[r2SCAN+rVV10] SiP2Se6 (R3): electron band mass = 0.27 m_0
[r²SCAN] ThCr2Si2-type SrCo2P2: CIELAB lightness = 70, colour parameter a* = -2, CIELAB yellow-blue coordinate b* = 7, CIE 1976 a,b chroma = 7
[r2SCAN+rVV10] KBiP2Se6 (P21): elastic tensor component C11 = 39.3 GPa, elastic tensor component C12 = 13.4 GPa, elastic tensor component C13 = 15.1 GPa, elastic tensor component C22 = 31.5 GPa, elastic tensor component C23 = 17.1 GPa, elastic tensor component C33 = 30.9 GPa
[r²SCAN] LaScGe3 (P63/mmc): average volume of lanthanum atoms by Bader partitioning = 22.9 Å³, average volume of scandium atoms by Bader partitioning = 11.6 Å³, average volume of germanium atoms by Bader partitioning = 25.7 Å³
[r²SCAN] NiZn (C2/m): mean atomic volume = 11.7 A^3/atom; vs measured: NiZn (Pm-3m): volume = 12.30 Å³/atom (diffraction)
[r²SCAN] Fe7Ni (I4/mmm): mean atomic volume = 11.6 A^3/atom
[r²SCAN] LaNiAuGe2 (P4/nmm): dNN(Ni–Ge) = 2.35 Å, dNN(Au–Ge) = 2.67 Å, dNN(La–Ge) = 3.22 Å
[r²SCAN] MoPd12Al3 (P4/mmm): average QTAIM charge of Mo = 1.07 e, average QTAIM charge of Pd = -0.52 e, average QTAIM charge of Al = 1.70 e